A sheet of Au2Se2Te was studied in DFT (LDA), where its computed bandgap energy equals 0.0 eV.

Within CHGNet 0.3.0 (machine-learned potential), GaCuRuCr in P4mm (under an applied pressure of 12 GPa) (remark: doubtful: it relaxed to a cell whose proportions differ from the given one's by over 8%) is found to have a cell volume per atom of 13 A^3/atom.

Within PBE0@PBE, GaInP2 in P3m1 is found to have a computed minimum direct band gap of 2.133 eV. Experiment gives Ga0.5In0.5P (alloy, F-43m) a band gap of 1.85 eV (direct).

Within MACE-MPA-0 (machine-learned potential), MnVN in I-4m2 (remark: without LO-TO splitting) is found to have a highest Γ-point phonon frequency of 533 1/cm.

NaPSeTe in P3m1 was studied in HSE06@PBE, where its computed bandgap energy equals 0.3 eV.

Within MACE-MPA-0 (machine-learned potential), SnZn3Ag3Ge in Pm is found to have a ΔE_f of 0.1 eV atom⁻¹.

C15 CaPd2 in Fd-3m was studied in DFT (LDA), where its ΔE_f equals -0.7 eV atom⁻¹.

Within PET-OMat-S (machine-learned potential), Hf4CAs4 in I4/mmm is found to have a ΔE_f of -0.4 eV atom⁻¹.

Within DFT (PBEsol), ZnAuNiCu in F-43m is found to have a computed bandgap energy of 0.0 eV.

CuSn2Cd3O6 in P4mm was studied in DFT (r2SCAN), where its density of states within about 0.4 eV of the Fermi energy equals 0.177 states/eV per atom.

MgSiAs2 in Pna2_1 was studied in HSE06@PBE, where its computed bandgap energy equals 2.0 eV. Experimentally, MgSiAs2 (I-42d) has an optical gap of 1.83 eV (at an unstated temperature).

AlFe2Ta in Fm-3m (constrained to the CrFe2Al lattice) was studied in WC, where its magnetic moment per atom equals 0.0 Bohr magnetons per atom.

Within MACE-MPA-0 (machine-learned potential), AlTi3Co4 in Im-3m is found to have a minimum optical phonon frequency ω_min at the Γ point (imaginary modes negative) of 124.9 1/cm.

A sheet of Pt3S3Te2Se was studied in DFT (PBE) (remark: doubtful), where its ionization potential equals 5.0 eV.

FeCo9 in P-6m2 was studied in DFT (PBEsol), where its magnetic moment per atom equals 1.7 Bohr magnetons per atom.

In4ISe2S in Cm (under an applied pressure of 1 GPa) was studied in DFT (LDA), where its cell volume per atom equals 26 A^3/atom.

Within hybrid DFT (HSE06), a sheet of ZnGe2O3 is found to have a computed bandgap energy of 3.1 eV.

Within DFT (PBE), WTa2Si3C6 in P3m1 is found to have a ΔE_f of 0.1 eV atom⁻¹.

Zr2NbO6 in I4/mmm ((110) biaxial strain, ε = +1.2%) was studied in PET-OMat-S (machine-learned potential), where its cell volume per atom equals 11 A^3/atom.

Cr2MnO4 in F-43m ((001) biaxial strain, ε = +2%) was studied in rigid-ion Morse (force field), where its cell volume per atom equals 11 A^3/atom. Measurements on unstrained Cr2MnO4 (Fd-3m) find a volume of 10.72 Å³/atom (diffraction).

NiCo3Fe4 in Cmmm (uniaxial strain ε = +1.5% along [010]) was studied in DFT (PBE), where its density of states within about 0.2 eV of the Fermi energy equals 1.037 states/eV per atom, its spin polarization around the Fermi energy equals -70.69 %, its largest atomic spin magnetic moment equals 2.764 Bohr magnetons, its E(ε) − E(0) equals 0.583 meV per atom and its stress along the uniaxial loading direction (positive for tension) equals 1.074 GPa.

Zr2Nb3N5 in R-3m was studied in DFT (LDA), where its density of states within about 0.2 eV of the Fermi energy equals 0.402 states/eV per atom.

Within hybrid DFT (HSE06), CuLaO2 in R-3m (constrained to the YCuO2 lattice) is found to have a computed bandgap energy of 4.0 eV.

Within DFT (PBE), ZrLi2F6 in P-31m (remark: without LO-TO splitting) is found to have a highest Γ-point phonon frequency of 558 1/cm.